PBE predicts that SrPd5 (P6/mmm, No. 191) has a volume of 19 A^3/atom. Experiment gives it a volume of 18.37 Å³/atom (diffraction).